| crystal | symmetry | system | theory | result | observed |
|---|---|---|---|---|---|
| FePS | P21/c | wavelength: 850, thickness: 800, diameter: 10, bias: 2.8, gap: HSE06, bands: semilocal | AMSET (on r²SCAN's bands) | mobility of electrons in the photodiode 52.5 cm²/(V s); mobility of holes in the photodiode 55.8 cm²/(V s) | - |
| TbNi(SO4)(OH)3 | Pnma | - | r²SCAN+U | bulk modulus 83 GPa | - |
| Rb₂Zn₃SiAs₄ | C222, orthorhombic | - | perturbation theory (r²SCAN) | electronic permittivity, as AMSET was given it 8.1 | - |
| Ca4Mg3H14 | P-62m | - | r²SCAN | formation energy -0.5 eV/atom | - |
| ZnGaPS | R3m | - | strained cells' levels (r²SCAN, without spin-orbit coupling) | holes' deformation potential 2.8 eV | - |
| Bi₅Se₅S₂ | C2/m, monoclinic | - | r²SCAN+rVV10 | magnetic moment 0.0 μB/atom | - |
| brookite (TiO₂) | - | - | r²SCANh | magnetic moment 0.0 μB/atom | - |
| MgCd2ZnTe4 | I-4 | - | DD-r²SCANH with spin-orbit coupling | computed band gap 2.2 eV | - |
| Mg5In2 | Ibam | - | r²SCAN | resistivity at 300 K 15 μΩ cm | - |
| Sm | Fm-3m, cubic | - | r²SCAN | volume 34 Å³/atom | Sm (P63/mmc): volume = 33.79 Å³/atom (diffraction) |
| CdAlBiTe | Pmn21 | - | r²SCAN+rVV10 | density 5.99 g/cm³; energy above competing phases 10 meV/atom; cohesive energy 2.78 eV/atom | - |
| Cs₂P₂S₆ | Immm, orthorhombic | - | rev-vdW-DF2 | magnetic moment 0.0 μB/atom | - |
| CuMg2InS4 | I-42m | - | r²SCAN | computed least direct gap 1.50 eV | - |
| Ac₅Pt₂O₁₂ | C2/m, monoclinic | - | HSE06 | computed band gap 0.5 eV | - |
| CdAlSbTe | Pmn2₁, orthorhombic | - | HSE06 | formation energy -0.4 eV/atom | - |
| Ca₆ZrO₈ | Fm-3m, cubic | temperature: 300 | GGA-PBEsol | lattice thermal conductivity in its best direction at 300 K by the Boltzmann equation in PBEsol 6.69 W/(m K); mean lattice thermal conductivity with one isotope of each element at 300 K by the Boltzmann equation in PBEsol 6.75 W/(m K); share of the heat-carrying phonons' scattering that is by four-phonon collisions at 300 K by the Boltzmann equation in PBEsol 5.4 %; free path beyond which half of the heat is carried at 300 K by the Boltzmann equation in PBEsol 58.4 nm; lattice thermal conductivity along a at 300 K by the Boltzmann equation in PBEsol 6.69 W/(m K); lattice thermal conductivity along b at 300 K by the Boltzmann equation in PBEsol 6.69 W/(m K) | - |